At the r2SCAN level, Ge4SnSiN8 in R3m, No. 160 (remark: doubtful: it includes the strain energy of another functional's geometry) shows an E_form of -0.10 eV per atom.
At the PBEsol level, Ta3Cu in Pm-3m, No. 221 shows an E_form of 0.16 eV per atom.
At the r2SCAN level, wurtzite InAs in P63mc shows an E_form of -0.39 eV per atom. Experimentally, InAs (F-43m) has a formation enthalpy of -58.6 kJ/mol (298 K).
According to r2SCAN+rVV10, V2CrTa3C6 in P-6, No. 174 has an E_form of -0.04 eV per atom.
According to PBEsol, digallium pentatelluride in I4/m, No. 87 has an E_form of -0.21 eV per atom.
According to PET-MAD-S 1.6 (machine-learned potential), WReS4 in C2/m, No. 12 (remark: doubtful: it includes the strain energy of another functional's geometry) has an E_form of -0.67 eV per atom.
At the MACE-MPA-0 (machine-learned potential) level, PaSO in F-43m shows an E_form of -2.22 eV per atom.
At the LAK level, a sheet of Mo2S3Te (remark: doubtful: it includes the strain energy of another functional's geometry) shows an E_form of -0.74 eV per atom.
At the LDA level, beta-NaFeO2-type zinc germanium dinitride (remark: doubtful: it includes the strain energy of another functional's geometry) shows an E_form of -0.64 eV per atom.
At the WC level, C14 Laves phase LuOs2 (remark: doubtful: it includes the strain energy of another functional's geometry) shows an E_form of -0.34 eV per atom.
At the SevenNet-l3i5+D3(BJ) (machine-learned potential) level, an isolated sheet of Sb3In2GaSe6Te3 shows an E_form of -0.27 eV per atom.
According to PBE, ordered Hf0.5Zr0.5Se3 in Pm, No. 6 (remark: doubtful: it includes the strain energy of another functional's geometry) has an E_form of -1.04 eV per atom.
At the PET-OMat-S (machine-learned potential) level, Y4SeSTe4 in Imm2, No. 44 shows an E_form of -1.45 eV per atom.
According to PBEsol, MgZn2Se3 in Imm2, No. 44 has an E_form of -0.84 eV per atom.
According to PBEsol, trigonal potassium germanium fluoride has an E_form of -2.78 eV per atom. When it is measured, the formation enthalpy is -2603 kJ/mol, or -2.998 eV per atom (at 298 K, by solution calorimetry).
At the PBEsol level, PdAu7 in Fm-3m shows an E_form of -0.04 eV per atom.
At the MACE-MPA-0 (machine-learned potential) level, Pb4SnSe3Te2 in R3m, No. 160 shows an E_form of -0.48 eV per atom.
According to PBEsol, ordered Si0.5Sn0.25Ge0.25 in P31m, No. 157 has an E_form of 0.08 eV per atom.
At the r2SCAN+rVV10 level, a sheet of Hf4PtS8Te2 shows an E_form of -1.31 eV per atom.
According to PBE+D3(BJ), an isolated sheet of NbSn3S8 in P-3m1, No. 164 (1 layer) has an E_form of -0.53 eV per atom.
At the r2SCAN level, CsRbPdBr3Cl3 in C2 shows an E_form of -1.36 eV per atom.
At the PBE level, cubic sodium tetraselenoantimonate (remark: doubtful: it includes the strain energy of another functional's geometry) shows an E_form of -0.72 eV per atom.
According to PBE+D2, GeC2Si3N8 in Pm (remark: doubtful: it includes the strain energy of another functional's geometry) has an E_form of -0.29 eV per atom.
At the PBE level, BaSrZr2O6 in I4mm, No. 107 shows an E_form of -3.30 eV per atom.
According to PET-MAD-S 1.6 (machine-learned potential), ZnCdHg2S3Se in Pmm2, No. 25 has an E_form of -0.55 eV per atom.
At the LDA level, D03 Fe3Ga (remark: doubtful: it includes the strain energy of another functional's geometry) shows an E_form of -0.13 eV per atom.
According to PET-OMat-S (machine-learned potential), RhCo4 in I4/m has an E_form of 0.04 eV per atom.
At the WC level, Na8TiSn3O12 in C2, No. 5 (remark: doubtful: it includes the strain energy of another functional's geometry) shows an E_form of -1.96 eV per atom.
At the PW91 level, delta-Al3Ni2 shows an E_form of -0.61 eV per atom. Experimentally, it has a formation enthalpy of -282.4 kJ/mol (hexagonal, 298 K).
At the PET-MAD-S 1.6 (machine-learned potential) level, Ga2AlNP2 in Cm shows an E_form of -0.56 eV per atom.
At the rVV10 level, WMoO6 in Pm shows an E_form of -2.18 eV per atom.
At the PET-MAD-S 1.6+D3(BJ) (machine-learned potential) level, ordered InSe0.75S0.25 in Cm, No. 8 shows an E_form of -0.69 eV per atom.